HSE12s gives ZnAgSrSi2 (I-4m2) a c33 of 141.3 GPa, a c44 of 61.75 GPa, a ν (Hill average) of 0.200, a polycrystalline longitudinal elastic wave velocity vl of 5.123 km s⁻¹, a polycrystalline shear wave velocity of 3.139 km s⁻¹ and a θD from elastic constants of 380.8 K.
DFT (PBEsol) predicts that MoPt2-type Pt2V has a volume per atom of 14 Å^3/atom. Measurements on it find a volume of 14.39 Å³/atom (diffraction).
DFT-LDA predicts that InCuNi2 (I4/mmm) has a N(E) within ~0.2 eV of EF of 0.362 states/eV per atom and an average band velocity magnitude at EF of 6.686 10⁵ m/s.
r2SCAN meta-GGA predicts that Sc2SbTe (P-6m2) has a N(E) within ~0.2 eV of EF of 0.458 states/eV per atom, an average band velocity magnitude at EF of 4.498 10⁵ m/s, an isotropically averaged Drude plasma energy of 3.224 eV, an intraband plasma energy for polarisation parallel to the basal plane of 2.952 eV, a Drude plasma energy ħω_p along the c axis of 3.708 eV and a product of resistivity and electron mean free path, averaged over directions of 22.41 10⁻¹⁶ Ω m².
PET-OMAD-S (machine-learned potential) predicts that 2H delafossite AlCuO2 (-1.5% strain applied along the [1-100] axis) has a κl,avg (300 K) of 49.51 W/m-K, a κph(300 K) perpendicular to the c axis of 50.19 W/m-K, a lattice thermal conductivity κL along c at 300 K of 48.14 W/m-K and a Tr(κL)/3 at 300 K with zero isotopic mass variance of 50.10 W/m-K. In experiments on unstrained AlCuO2 (delafossite, R-3m), the thermal conductivity is 3.5 W/(m K) (298 K).
DFT (PBEsol) predicts that Li3BrICl (Cc) (remark: without LO-TO splitting) has a maximum zone-center phonon frequency (no LO-TO splitting) of 370 cm⁻¹.
PET-OMAD-S (machine-learned potential) predicts that tetragonal YC2 (I4/mmm) has a heat of formation of -0.2 eV/atom. When it is measured, the formation enthalpy is -90.9 kJ/mol (give or take 0.059, at 298 K, by Knudsen effusion mass spectrometry).
r2SCAN meta-GGA gives WCoPt (Imm2) (+2% uniaxial strain along [010], other dimensions held) a lowest optical phonon frequency at Γ (imaginary shown as negative) of 113.0 cm⁻¹.
DFT (PBEsol) gives Ga3AlMg2O8 (Cm) an average electronic part of the relative permittivity of 3.964 and a directionally averaged long-wavelength refractive index of 1.991.
r2SCAN meta-GGA gives Al2In3P2Sb3 (R3m) (in the Ga3Al2P2Sb3 lattice) a N(E) within ~0.2 eV of EF of 0.093 states/eV per atom.
PBEsol+SOC predicts that La2Mn2O3Se2 (I4/mmm) has a maximum site-projected spin moment of 4.136 μ_B and a max. abs. orbital moment on a single atom of 0.002 μ_B. Experimentally, it has an ordered moment of 4.147 μB (for Mn, 6 K, neutron powder diffraction).
SOGGA predicts that ZnHg3Se2Te2 (Pmm2) has a heat of formation of -0.2 eV/atom.
DFT (PBEsol) predicts that BaLiOH (P4/nmm) has an electron effective mass of 0.47 m_e.
DFT (PBEsol) predicts that Rh2MgCaGe2 (P-3m1) has a lowest optical phonon frequency at Γ (imaginary shown as negative) of 107.6 cm⁻¹, an e-ph resistivity at 300 K (I ∥ ab) of 15.26 μΩ-cm, a c-axis ρe-ph at 300 K of 49.77 μΩ-cm, an e-ph coupling constant of 0.415 and an electron MFP at 300 K of 7.235 nm.
DFT (PBEsol) gives Hf3SrBa2O9 (P-3m1) (remark: doubtful) a direction-averaged hole mass mh (harmonic mean) of 1.247 m_e.
r2SCAN meta-GGA predicts that NiLa (Cmcm) has a lattice parameter a of 3.818 Å, a lattice parameter b of 11.02 Å, a lattice parameter c of 4.323 Å, a D_calc of 7.218 g cm⁻³ and an avg. NN distance rNN of 2.827 Å. When it is measured, a = 3.907, b = 10.81, c = 4.396 Å (on the paper's own axes).
DFT (PBEsol) gives PdSi2 (Fm-3m) (on the lattice of NiSi2) a lowest optical phonon frequency at Γ (imaginary shown as negative) of 361.9 cm⁻¹.
DFT (PBEsol) gives Mn2TiSi (Fm-3m) a volume per atom of 12 Å^3/atom.
HSE06 hybrid DFT predicts that PdFeP (P4/nmm) has a net spin moment of 0.6 μB per atom.
r2SCAN meta-GGA predicts that Cd6S5Se (R3m) has a D_calc of 4.874 g cm⁻³, an avg. NN distance rNN of 2.554 Å, a lattice parameter a of 4.187 Å, a lattice parameter c of 61.50 Å and an avg. NN distance at the Cd site (4 neighbors) of 2.564 Å.
PET-OMat-S (machine-learned potential) gives Bi4Pb2CdBe (I-4) a VRH shear modulus G of 10.87 GPa, an isotropic Young's modulus in the Voigt–Reuss–Hill (VRH) scheme of 29.31 GPa, a c11 of 39.85 GPa, a c12 of 27.54 GPa, a c13 of 27.99 GPa and a c33 of 43.53 GPa.
HISS+SOC gives CuSrSi (P-6m2) (in the SrGaSi lattice) a calculated E_gap of 0.0 eV.
DFT (PBEsol) gives In4KI5 (I4/m) a bulk modulus B0 of 17 GPa.
DFT (PBEsol) gives IrYH6 (R-3m) a θD from elastic constants of 436.7 K.
DFT-LDA gives Ga4ScLa (P6/mmm) a heat of formation of -0.7 eV/atom.
DFT-LDA gives SnPbSi (Imm2) a calculated E_gap of 0.0 eV.
r2SCAN meta-GGA predicts that Pd4Ru2Sc3Zr3 (I4/mmm) ((110) in-plane biaxial strain of +1.6%) has a lattice parameter a of 4.611 Å, a lattice parameter c of 20.42 Å, a D_calc of 7.930 g cm⁻³, an avg. NN distance rNN of 2.845 Å, a shortest Sc–neighbor distance in the first coordination shell of 2.829 Å and a longest Sc–neighbour distance in the first coordination sphere of 3.465 Å.
HSE06 hybrid DFT gives Sc3As2S (Immm) ((100) in-plane biaxial strain of -1%) an E_strain of 2.479 meV per atom and an average in-plane stress (σxx + σyy)/2 (tensile > 0) of -2.093 GPa.
vdW-DF2 predicts that Sr3Na3P2Sb (P-62m) (remark: without LO-TO splitting) has a maximum zone-center phonon frequency (no LO-TO splitting) of 211 cm⁻¹.
vdW-DF3-opt1 predicts that LaBi2O4Br (P4/mmm) (-0.8% uniaxial strain along [100]) has an E_strain of 0.421 meV per atom and a tension-positive uniaxial stress of -0.906 GPa.
DFT (PBEsol) gives NiAl3 (Cmcm) a volume per atom of 14 Å^3/atom.
DFT (PBEsol) gives ordered AlAs0.25Sb0.75 (Pmm2) (remark: doubtful) an average electronic part of the relative permittivity of 11.55, a κl,avg (300 K) of 27.55 W/m-K, a Tr(κL)/3 at 300 K with zero isotopic mass variance of 27.98 W/m-K and a directionally averaged long-wavelength refractive index of 3.398.